Calculated properties

Task: estimate the r2SCAN meta-GGA result for HfNbO₄ (space group P2₁/c) (remark: doubtful: it includes the strain energy of another functional's geometry).
Answer: formation enthalpy -3.27 eV/atom

Task: estimate the PBE+D3(BJ) result for As8Te9 (space group R-3m).
Answer: density ρ 6.548 g/cm^3, mean nearest-neighbour distance 2.833 Å, lattice constant a 4.032 Å, c-axis lattice parameter 94.43 Å and average first-shell bond length around the As site 2.862 Å

Task: estimate the GGA-PBEsol result for NaAuSe (space group P4/nmm) (remark: doubtful).
Answer: second-order elastic constant C44 11.66 GPa, ν_VRH 0.359, aggregate compressional wave velocity VP 2.779 km s⁻¹, aggregate shear-wave velocity VS 1.302 km s⁻¹ and Debye characteristic temperature from elastic data 158.3 K

Task: estimate the DFT-LDA result for Na3OCl (space group Pm-3m) (+1% biaxial strain in the (111) plane).
Answer: calculated E_gap 2.24 eV

Task: estimate the GGA-PBEsol result for La₂Au₄CdGe (space group R-3m).
Answer: formation enthalpy -0.60 eV/atom

Q: What does GGA-PBEsol give for Hf₂ZrWSi₄ (space group Pmm2)?
A: The formation enthalpy is -0.40 eV/atom.

Task: estimate the LDA+SOC result for GaBNAs (space group P3m1) (at 1 GPa).
Answer: mean density of states in a window of roughly ±0.2 eV centred on EF 0.210 states/eV per atom

Q: What does GGA-PBE give for GaAlNP (space group P-6m2)?
A: The formation enthalpy is -0.04 eV/atom.

Task: estimate the GGA-PBEsol result for PbCaZr2O6 (space group P4/mmm) (remark: doubtful: it includes the strain energy of another functional's geometry).
Answer: formation enthalpy -2.86 eV/atom

Q: What does GFN1-xTB (tight binding) give for In₃AlN₄ (space group R3m)?
A: The volume is 16.1 Å^3/atom.

Task: estimate the GGA-PBEsol result for AuAg2Bi2 (space group Cmce).
Answer: volume 22.5 Å^3/atom

Task: estimate the EAM (force field) result for CoPd (space group P3m1) (uniaxial strain ∥ [1-100]: -0.75%).
Answer: volume 13.1 Å^3/atom

Q: What does r2SCAN meta-GGA give for Pd3Au3Sn2 (space group Pmm2) (at 12 GPa)?
A: The lattice constant a is 4.609 Å, the lattice constant b is 5.785 Å, the c-axis lattice parameter is 4.872 Å, the density ρ is 14.67 g/cm^3, the mean nearest-neighbour distance is 2.785 Å and the shortest Au nearest-neighbour distance is 2.766 Å.

Task: estimate the GFN1-xTB (tight binding) result for SnSi₅C₆ (space group P3m1).
Answer: electron band mass 0.84 mₑ

Task: estimate the MACE-MPA-0 (machine-learned potential) result for LiLa2ZnGa2 (space group P-6m2) (remark: doubtful: it relaxed to a cell whose proportions differ from the given one's by over 8%).
Answer: second-order elastic constant C44 27.64 GPa, ν_VRH 0.242, aggregate compressional wave velocity VP 3.747 km s⁻¹, aggregate shear-wave velocity VS 2.187 km s⁻¹ and Debye characteristic temperature from elastic data 252.5 K

Q: What does GGA-PBEsol give for CdMgGa₄O₈ (space group F-43m) (+2% (001) biaxial strain)?
A: The volume is 11.1 Å^3/atom.

Task: estimate the DFT-LDA result for PbSn₃O₄ (space group Cm).
Answer: electron band mass 0.27 mₑ

Task: estimate the r2SCAN meta-GGA result for Lu₂AsN₂ (space group I4/mmm) (at 2 GPa) (remark: doubtful).
Answer: mean density of states in a window of roughly ±0.2 eV centred on EF 0.391 states/eV per atom

Task: estimate the PET-MAD-S 1.6 (machine-learned potential) result for TeO₃ (tellurium trioxide) (space group R-3c) (remark: without LO-TO splitting).
Answer: top zone-centre optical mode 839 cm^-1

Q: What does SevenNet-0 (machine-learned potential) give for H₂MnFeO₄ (space group Pmc2₁) (at 4 GPa)?
A: The volume is 8.5 Å^3/atom.

Q: What does GGA-PBEsol give for ThNi5 (space group P6/mmm) (-0.75% biaxial strain in the (0001) plane)?
A: The mean density of states in a window of roughly ±0.2 eV centred on EF is 1.069 states/eV per atom, the DOS spin polarization near EF is -23.83 %, the maximum local spin moment is 0.249 μ_B, the ΔE vs. the undeformed cell is 1.602 meV per atom and the half-trace of the in-plane stress tensor (compression negative) is -2.609 GPa.

Task: estimate the vdW-DF result for Sr₂ZrRuO₆ (space group I4/m).
Answer: formation enthalpy -2.85 eV/atom

Q: What does rigid-ion Morse (force field) give for ilmenite-type manganese metastannate (-1.5% (0001) biaxial strain)?
A: The volume is 11.9 Å^3/atom.
Experimentally, unstrained MnSnO3 (R-3) has a volume of 12.02 Å³/atom (diffraction).

Task: estimate the GGA-PBEsol result for Pb₃ZrTi₂O₉ (space group P4/mmm).
Answer: density ρ 8.220 g/cm^3, mean nearest-neighbour distance 2.128 Å, lattice constant a 4.017 Å, c-axis lattice parameter 11.93 Å and mean distance d_avg of the 6 nearest atoms from the Zr site 2.046 Å

Task: estimate the rev-vdW-DF2 result for CuO (cupric oxide) (space group P4/nmm).
Answer: volume 11.8 Å^3/atom
In the lab, CuO (C2/c) shows a volume of 10.13 Å³/atom (diffraction).

Task: estimate the GGA-PBEsol result for ferroelectric LiNbO3 (space group R3c).
Answer: harmonic average of the effective mass of holes over crystal directions 1.878 mₑ

Task: estimate the vdW-DF-cx result for NaSi (sodium silicide) (space group Fm-3m).
Answer: volume 25.3 Å^3/atom
When NaSi (C2/c) is measured, the volume is 24.23 Å³/atom (293 K, diffraction).

Q: What does DFT-LDA give for Hf₂ZrSe₆ (space group P-3m1) (remark: doubtful: the gap is so narrow that the bands may be crossed or inverted)?
A: The calculated E_gap is 0.11 eV.

Q: What does PBE+D3(BJ) give for Ga₄Te₂SeS (space group P3m1)?
A: The lowest ω_opt(Γ) (< 0 if imaginary) is 22.17 cm^-1.

Q: What does SCAN give for AlBiFe₂O₆ (space group R3) (uniaxial strain ∥ [0001]: +1.5%)?
A: The calculated smallest valence-to-conduction band gap at the same k-point is 1.451 eV.

Q: What does revTPSS give for TiVGeSi3 (space group C2)?
A: The mean density of states in a window of roughly ±0.2 eV centred on EF is 0.347 states/eV per atom.

Q: What does PET-OMat-S (machine-learned potential) give for Y₂Re₄SnGeC₂ (space group Amm2)?
A: The volume is 17.2 Å^3/atom.